DFT results

formula & symmetry & case & method & remark & result & measured \\
\hline
cubic AsPdY & No. 216 & - & PBEsol & - & lowest optical phonon frequency at Γ (imaginary shown as negative) 155.3 cm-1 & - \\
hexagonal boron nitride & No. 187 & +1.5% uniaxial deformation along [0001] & rVV10 & - & lowest optical phonon frequency at Γ (imaginary shown as negative) 43.58 cm-1 & - \\
monoclinic HfS$_{4}$Te & No. 12 & - & PET-OMAD-S+D3(BJ) (machine-learned potential) & - & lowest optical phonon frequency at Γ (imaginary shown as negative) 55.62 cm-1 & - \\
hexagonal niobium(IV) selenide & No. 194 & - & rVV10 & - & lowest optical phonon frequency at Γ (imaginary shown as negative) 18.95 cm-1 & - \\
Pt2Pd2Cd & Immm & - & r2SCAN & - & lowest optical phonon frequency at Γ (imaginary shown as negative) 66.69 cm-1 & - \\
tetragonal Ga$_{2}$MgTi & No. 123 & - & r2SCAN & - & lowest optical phonon frequency at Γ (imaginary shown as negative) 145.1 cm-1 & - \\
monoclinic O$_{4}$WZr & No. 7 & - & PBEsol & - & lowest optical phonon frequency at Γ (imaginary shown as negative) 126.4 cm-1 & - \\
YNi4Sn & Cmmm & - & PBEsol & - & lowest optical phonon frequency at Γ (imaginary shown as negative) 84.67 cm-1 & - \\
ZrSnBr8 & P2 & - & HSE06+D3 & - & lowest optical phonon frequency at Γ (imaginary shown as negative) 23.64 cm-1 & - \\
alpha-quartz silicon(IV) oxide & - & [1$\bar{1}$00], [0001] shear strain component = +2.25% & r2SCAN & - & lowest optical phonon frequency at Γ (imaginary shown as negative) 127.8 cm-1 & - \\
Si4GeSn3 & Cmm2 & - & PBEsol & - & lowest optical phonon frequency at Γ (imaginary shown as negative) 50.68 cm-1 & - \\
rock-salt titanium(IV) carbide & - & -0.75% uniaxial deformation along [001] & PBEsol & - & lowest optical phonon frequency at Γ (imaginary shown as negative) 537.7 cm-1; ab-plane electron-phonon resistivity at 300 K 12.33 μΩ·cm; phonon resistivity ρ$_{ph}$ parallel to c at T = 300 K 12.01 μΩ·cm; electron-phonon coupling constant λ 0.195; electronic mean free path at T = 300 K 22.15 nm & unstrained TiC (Fm-3m): resistivity = 68.2 μΩ cm; unstrained TiC (cubic (A1), Fm-3m): resistivity = 68 μΩ cm \\
cinnabar-type CdTe & P3121 & +0.5% uniaxial strain along [1-100] & r2SCAN & - & lowest optical phonon frequency at Γ (imaginary shown as negative) 17.65 cm-1 & - \\
monoclinic Ir$_{2}$SSe$_{5}$Zr & No. 8 & pressurized to 3 GPa & r²SCAN+rVV10 & - & lowest optical phonon frequency at Γ (imaginary shown as negative) 73.70 cm-1 & - \\
cubic CrMn$_{2}$Sn & No. 216 & - & HSE06 & - & lowest optical phonon frequency at Γ (imaginary shown as negative) 134.5 cm-1 & - \\
beta′-MoO3 & P21/c & - & PET-OMAD-S (machine-learned potential) & - & lowest optical phonon frequency at Γ (imaginary shown as negative) -28.72 cm-1 & - \\
tetragonal dimanganese boride & No. 140 & pressurized to 8 GPa & r2SCAN & - & lowest optical phonon frequency at Γ (imaginary shown as negative) 240.2 cm-1 & - \\
tetragonal FeMn$_{3}$Ni$_{2}$ & No. 123 & (110)-plane biaxial strain: -1.5% & SevenNet-l3i5 (machine-learned potential) & doubtful: it relaxed to a cell whose proportions differ from the given one's by over 8% & lowest optical phonon frequency at Γ (imaginary shown as negative) 132.3 cm-1 & - \\
tetragonal Cl$_{2}$F$_{2}$KNi & No. 123 & - & PBEsol & - & lowest optical phonon frequency at Γ (imaginary shown as negative) 79.95 cm-1 & - \\
tetragonal Cu$_{2}$GaMn & No. 123 & - & SevenNet-0 (machine-learned potential) & not the ground state & lowest optical phonon frequency at Γ (imaginary shown as negative) 120.3 cm-1 & - \\
tetragonal Cl$_{4}$Cs$_{2}$I$_{2}$Te & No. 139 & pressurized to 1.5 GPa & PBEsol & - & lowest optical phonon frequency at Γ (imaginary shown as negative) 24.11 cm-1; mean high-frequency relative permittivity 5.306; direction-averaged n(0) 2.304; birefringence Δn (n$_{e}$ − n$_{o}$) 0.538 & - \\
cubic AgAlHfPd & No. 216 & pressurized to 20 GPa & LDA & - & lowest optical phonon frequency at Γ (imaginary shown as negative) 134.3 cm-1 & - \\
monoclinic Ag$_{2}$O$_{4}$SiZn & No. 7 & +0.5% uniaxial deformation along [001] & PET-MAD-S 1.6 (machine-learned potential) & - & lowest optical phonon frequency at Γ (imaginary shown as negative) 41.91 cm-1 & - \\
orthorhombic Ag$_{2}$HgS$_{2}$Se$_{2}$Sn & No. 42 & - & PBEsol & - & lowest optical phonon frequency at Γ (imaginary shown as negative) 19.70 cm-1 & - \\
orthorhombic CaHgP$_{2}$Sr & No. 36 & - & PET-MAD-S 1.6 (machine-learned potential) & - & lowest optical phonon frequency at Γ (imaginary shown as negative) 51.73 cm-1; average κ$_{L}$ at 300 K 1.302 W/mK; Tr(κ$_{L}$)/3 at 300 K with zero isotopic mass variance 1.306 W/mK & - \\
tetragonal PdV$_{2}$ & No. 129 & - & r2SCAN & - & lowest optical phonon frequency at Γ (imaginary shown as negative) 83.34 cm-1 & - \\
Sr2AsCl & R-3m & +1% biaxial strain in the (0001) plane & PBEsol & - & lowest optical phonon frequency at Γ (imaginary shown as negative) 83.68 cm-1; mean high-frequency relative permittivity 5.949; direction-averaged n(0) 2.439 & - \\
As4Te4SeS & P2/m & - & rVV10 & - & lowest optical phonon frequency at Γ (imaginary shown as negative) -32.12 cm-1 & - \\
anatase titanium(IV) oxide & No. 141 & (100)-plane biaxial strain: -1% & r2SCAN & - & lowest optical phonon frequency at Γ (imaginary shown as negative) 147.2 cm-1; average κ$_{L}$ at 300 K 12.41 W/mK; lattice thermal conductivity κ$_{⊥}$ (normal to c) at 300 K 14.94 W/mK; κ$_{L}$,c(300 K) 7.346 W/mK; Tr(κ$_{L}$)/3 at 300 K with zero isotopic mass variance 12.46 W/mK & TiO2 (I41/amd): thermal conductivity = 13.9 W/(m K) (film, 345 nm, in the basal plane, 295 K, beam-offset time-domain thermoreflectance), thermal conductivity = 4.3 W/(m K) (film, 345 nm, along c, 295 K, time-domain thermoreflectance); TiO2 (anatase, I41/amd): thermal conductivity = 5.7 W/(m K) (300 nm polycrystalline sputtered film, through-thickness, electrical conductivity below 3 S/m, pulsed light heating thermoreflectance) \\
tetragonal BaGa$_{2}$In$_{2}$ & No. 139 & pressurized to 6 GPa & r2SCAN & - & lowest optical phonon frequency at Γ (imaginary shown as negative) 52.77 cm-1 & - \\
monoclinic BaCaSr$_{2}$Te$_{4}$ & No. 10 & (100)-plane biaxial strain: +1% & r2SCAN & - & lowest optical phonon frequency at Γ (imaginary shown as negative) 48.11 cm-1; mean high-frequency relative permittivity 5.454; direction-averaged n(0) 2.335 & - \\
rhombohedral AlB$_{3}$GaN$_{5}$ & No. 160 & pressurized to 10 GPa & HSE06 & - & lowest optical phonon frequency at Γ (imaginary shown as negative) 125.9 cm-1 & - \\